Within CHGNet 0.3.0 (machine-learned potential), tetragonal ordered Cd0.5Hg0.5S (No. 115) (at a pressure of 4 GPa) is found to have a cell volume per atom of 25.0 Å³ per atom.
monoclinic As4Ca2In2Sr (No. 12) was studied in DFT-PBEsol, where its isotropic shear modulus μ (Hill approximation) equals 22.31 GPa, its VRH Young's modulus equals 55.62 GPa, its Γ-point frequency of the computational cell's topmost phonon branch equals 222.5 cm^-1, its mixing energy relative to Sr3In2As4 and Ca3In2As4 in the C2/m structure equals 5.419 meV per atom, its polycrystalline Poisson's ratio ν (Hill average) equals 0.246 and its longitudinal wave velocity of the polycrystalline aggregate equals 3.818 km/s.
orthorhombic BiHf2NaO6 (No. 44) (uniaxially strained by -1% along [001]) was studied in vdW-DF3-opt1, where its E_strain equals 0.826 meV per atom and its uniaxial stress σ (positive in tension) equals -1.893 GPa.
Within DFT-r2SCAN, orthorhombic AlLaZn (No. 44) (remark: doubtful) is found to have an electron-phonon mass enhancement parameter λ of 0.237 and a conduction-electron mean free path at 300 K of 8.943 nm.
tetragonal AgAuCuPd (No. 99) was studied in DFT-r2SCAN, where its average DOS within approximately ±0.2 eV of the Fermi level equals 0.285 states/eV per atom, its avg. Fermi velocity v_F equals 8.842 10⁵ m/s, its direction-averaged Drude plasma frequency equals 6.774 eV, its bare in-plane plasma frequency ω_p,ab equals 6.669 eV, its Drude ħω_p (c-axis component) equals 6.978 eV and its mean ρ_0 × λ over crystal directions equals 11.21 10⁻¹⁶ Ω m².
orthorhombic vanadium monohydride (VH) (No. 66) was studied in PET-OMAD-S (machine-learned potential) (remark: without LO-TO splitting), where its highest optical phonon frequency at Γ equals 1641 cm^-1.
Within SOGGA11-X, cubic OsSn (No. 198) (remark: doubtful) is found to have a calculated direct band gap of 2.199 eV.
rhombohedral Cd2Hg2S5Zn (No. 160) (biaxially strained by -0.75% in the (0001) plane) was studied in DFT-r2SCAN, where its E_strain equals 0.820 meV per atom and its average in-plane normal stress (+ tensile, − compressive) equals -0.718 GPa.
Within HISS, hexagonal Gd2O3 (P-3m1) is found to have a calculated E_gap of 6.07 eV. In the lab, Gd2O3 (bixbyite, Ia-3) shows a band gap of 5.3 eV.
rhombohedral Pd2PtSi4 (No. 166) (at a pressure of 3 GPa) was studied in DFT-r2SCAN, where its lattice constant a equals 3.780 Å, its c-axis lattice parameter equals 26.39 Å, its D_calc equals 7.935 g cm⁻³, its avg. NN distance r_NN equals 2.452 Å and its ⟨d⟩ from the Pd site to its 8 NNs equals 2.530 Å.
LaGaAl (P63/mmc) was studied in DFT-HSE06, where its minimum optical phonon frequency ω_min at the Γ point (imaginary modes negative) equals 59.22 cm^-1.
Within evGW0@r²SCAN, rhombohedral ordered In0.5Al0.5P (No. 160) (biaxially strained by +3% in the (11-20) plane) is found to have a calculated direct band gap of 1.815 eV. In the lab, In0.5Al0.5P (alloy, F-43m) shows a smallest direct gap of 2.61 eV (film, 6e+17 carriers per cm³, p-type cladding layer in laser structure, photoreflectance).
Within vdW-DF-cx, 3R-tungsten(IV) sulfide ([11-20]–[0001] shear strain: +6.75%) (remark: without LO-TO splitting) is found to have a highest optical phonon frequency at Γ of 432 cm^-1. When WS2 (P63/mmc) is measured, the highest zone-centre phonon is 438 cm⁻¹ (at 300 K, by infrared reflectance, on a pressed pellet).
orthorhombic Ba4GeO8Si (No. 31) was studied in DFT-PBEsol, where its cell volume per atom equals 16.1 Å³ per atom.
tetragonal La2SbSe (No. 123) was studied in PET-OMat-S (machine-learned potential), where its minimum optical phonon frequency ω_min at the Γ point (imaginary modes negative) equals 60.68 cm^-1.
Within DFT-PBEsol, Rb2CuAuC4 (Pmmm) (at 0.5 GPa) is found to have a calculated E_gap of 1.59 eV.